DFT results

crystal	symmetry	case	theory	cell volume per atom [Å^3/atom]	experiment
hexagonal Ni3Sn	-	uniaxial strain ε = -2.4% along [1-100]	HSEsol+SOC	12.0	unstrained Ni3Sn (P63/mmc): volume 12.89 Å³/atom (diffraction)
TaVN2	Pmm2	-	r²SCAN+SOC	9.7	-
YCuSnSe2S	Cc	-	GGA-PBEsol	22.3	-
Al3GaO4	P1	-2.4% uniaxial strain along [001]	SCAN+rVV10	14.5	-
β-Y2Si2O7	C2/m	-	MACE-MPA-0 (machine-learned potential)	13.5	volume 12.92 Å³/atom (280 K, diffraction)
Hf2ZrS4Te2	P3m1	at 2 GPa	HSE06+D3(BJ)	22.5	-
ScCu4Cd	F-43m	+2.4% (110) biaxial strain	r²SCAN+SOC	14.7	-
Al2PSb	Pmc21	at 2 GPa	GGA-PBEsol	23.8	-
Mg3SnTe4	I-42m	-	GGA-PBEsol	36.0	-
MgCdZn5Te7	R3m	-	r²SCAN	30.2	-
ordered Sr1.75Ca0.25P	R3m	-	rev-vdW-DF2	40.6	-
RbTcF6	Fm-3m	+2% (110) biaxial strain	PET-OMat-S (machine-learned potential)	26.6	-